How well do first-principles methods describe Pu3Ga (Pm-3m)?

### Density
| source | value | notes |
|---|---|---|
| r2SCAN meta-GGA | 13.56 g/cm³ | calculated |
| lab | 14.29 g/cm³ | β (high temperature), partially ordered AuCu3 type, X-ray |

### Formation energy
| source | value | notes |
|---|---|---|
| r2SCAN meta-GGA | -0.416 eV/atom | calculated |
| lab | -158.2 kJ/mol, or -0.4098 eV/atom | formation enthalpy, solution calorimetry |